SevenNet-l3i5 (machine-learned potential) gives GaZnPS (R3m, No. 160) (-1.5% equibiaxial strain in (0001)) an elastic strain energy of 4.087 meV/atom and an avg. in-plane stress (+ = tension) of -2.166 GPa.
PBEsol predicts that Pt10Zn3Sn3 (Amm2) (-2.4% biaxial strain in the (100) plane) has an elastic strain energy of 13.88 meV/atom and an avg. in-plane stress (+ = tension) of -6.157 GPa.
rev-vdW-DF2 gives cubic TaSrO3 (remark: without LO-TO splitting) a highest phonon wavenumber at q = 0 (without LO–TO splitting) of 610 cm-1.
Stillinger-Weber (force field) predicts that ZnTe (P6422, No. 181) (remark: doubtful: it relaxed to a cell whose proportions differ from the given one's by over 8%; without LO-TO splitting) has a highest phonon wavenumber at q = 0 (without LO–TO splitting) of 237 cm-1. Experimentally, ZnTe (zinc blende, F-43m) has a highest zone-centre phonon of 177 cm⁻¹ (single crystal, 300 K, off-resonance Raman).
LDA predicts that GeSb2SeTe3 (Imm2, No. 44) (remark: doubtful: it includes the strain energy of another functional's geometry) has an E_f of 0.0 eV per atom.
PBEsol gives Zn3SeTe2 (P3m1, No. 156) a volume per atom of 26 Å³/atom.
PET-OMat-S (machine-learned potential) gives YNaSi2O6 (P4/mmm, No. 123) (at 4 GPa) a volume per atom of 9 Å³/atom.
rev-vdW-DF2 gives MoTiTa2S8 (Pmm2, No. 25) an electronic density of states near the Fermi level (within about 0.4 eV) of 0.622 states/eV per atom.
RPBE predicts that PdSb (P63/mmc, No. 194) (initially wurtzite) has a volume per atom of 26 Å³/atom.
PBE gives RbAgO (I4/mmm) (-1% biaxial strain in the (001) plane) a conduction-band effective mass of 0.54 m_e.
PBE+D3(BJ) gives Mo2W2Se7Te (P3m1, No. 156) (+1% equibiaxial strain in (0001)) a volume per atom of 21 Å³/atom.
CHGNet 0.3.0 (machine-learned potential) predicts that Hg2Ca3 (P4/mbm, No. 127) (-0.75% equibiaxial strain in (110)) has a volume per atom of 31 Å³/atom.